First-principles data

revTPSS gives tetragonal La2Hf2O5Se2 in I4/mmm, No. 139 an effective mass of electrons of 0.55 m₀.
DFT (r2SCAN) predicts that trigonal YAl5B2N8 in P3m1, No. 156 has a hole eff. mass (directional harmonic avg.) of 0.864 m₀.
vdW-DF-cx gives orthorhombic aluminum niobate (AlNbO4) in P2_12_12, No. 18 ((100) biaxial strain, ε = -0.5%) a strain energy of 0.533 meV/atom and an average in-plane stress (tensile positive) of -1.686 GPa.
SCAN+rVV10 predicts that Ni2Ge in P-62m (on the lattice of Pt2Ge) has an average DOS within approximately ±0.2 eV of the Fermi level of 0.437 states/eV per atom.
DFT (PBEsol) predicts that cubic Hf6Al2C in Fm-3m, No. 225 has a formation enthalpy of -0.3 eV per atom.
vdW-DF gives monoclinic FeV2TeS5 in Cm, No. 8 a volume of 21 A^3/atom.
MACE-MPA-0 (machine-learned potential) predicts that rhombohedral Sc4Pt2PdNi in R-3m, No. 166 (at 8 GPa) has a volume of 16 A^3/atom.
DFT (r2SCAN) gives tetragonal ZrAgGe in P4/nmm, No. 129 an average DOS within approximately ±0.2 eV of the Fermi level of 0.351 states/eV per atom.
HSE06+D3 predicts that monoclinic C16H10HgN4S4 in C2, No. 5 ((001) biaxial strain, ε = -1.6%) has an a-axis lattice constant of 22.85 Å, a b-axis lattice constant of 4.999 Å, a lattice constant c of 8.118 Å, a ρ_calc of 2.217 g/cc, a ⟨dNN⟩ of 1.258 Å and a shortest S–neighbor distance in the first coordination shell of 1.631 Å. Experimentally, C16H10HgN4S4 (C2) has a = 23.066, b = 5.003, c = 8.022 Å (single crystal, 105 K, single-crystal diffraction, on the paper's own axes).
hybrid DFT (HSE06) gives CdSiO3 in P21/c (+1% uniaxial strain along [010]) (remark: doubtful) a hole eff. mass (directional harmonic avg.) of 3.427 m₀.
rev-vdW-DF2 predicts that rhombohedral Ag2TeBr6 in R-3, No. 148 has a bulk modulus B0 of 18 GPa.
GAM gives BaCuZnAl in R3m a volume of 25 A^3/atom.
GAM gives trigonal CrRhF6 in P-31c, No. 163 a total magnetic moment per atom of 0.4 μB per atom.
rVV10 gives triclinic C14H14N4O6 in P-1, No. 2 a volume of 9 A^3/atom. In the lab, C14H14N4O6 (P-1) shows a volume of 9.58 Å³/atom (150 K, diffraction).
BEEF-vdW gives orthorhombic Ta3NbSi2 in Cmcm, No. 63 a volume of 16 A^3/atom.
r²SCAN+D3(BJ) gives orthorhombic C3H20N4S10 in Fmm2, No. 42 a lowest optical phonon frequency at Γ (imaginary shown as negative) of 20.91 cm⁻¹.